Simulation summary

Ca2AgGaN (space group P21/m) | PET-MAD-S 1.6 (machine-learned potential) | V/N: 19.7 Å³/atom
triclinic As₃Ge₂Mg₂P (space group P1, triclinic) | r²SCAN | V/N: 23.9 Å³/atom
Heusler TiRu2Sn (space group Fm-3m) | PBEsol | V/N: 15.1 Å³/atom
rhombohedral CdPb₄STe₄ (space group R3̄m, rhombohedral) | PBEsol | V/N: 30.4 Å³/atom
monoclinic silicon monotelluride (space group C2, monoclinic) | rVV10 | V/N: 31.3 Å³/atom
Bi2Sb4Se3Te6 (space group Cm) | r²SCAN+D3(BJ) | V/N: 31.6 Å³/atom
La3CuAl3Si2 (space group P-62m) | r²SCAN | V/N: 22.1 Å³/atom
orthorhombic Sc₃Te (scandium telluride) (space group Cmcm, orthorhombic) | HISS+SOC | V/N: 23.7 Å³/atom
monoclinic ZrPt₂S₆ (zirconium platinum sulfide) (space group C2/m, monoclinic) | r²SCAN+D3(BJ) | V/N: 20.1 Å³/atom
rhombohedral BeSSe₃Zn₃ (space group R3m, rhombohedral) | HSE06 | V/N: 20.7 Å³/atom
orthorhombic intermetallic Sr₁₂Ag₂MgIn (space group Cmmm, orthorhombic) | r²SCAN | V/N: 44.0 Å³/atom
tetragonal intermetallic CoIn₂ (space group I4/mcm, tetragonal) | MACE-MPA-0 (machine-learned potential) | V/N: 18.9 Å³/atom; vs measured: CoIn2 (Fddd): volume 18.46 Å³/atom (diffraction)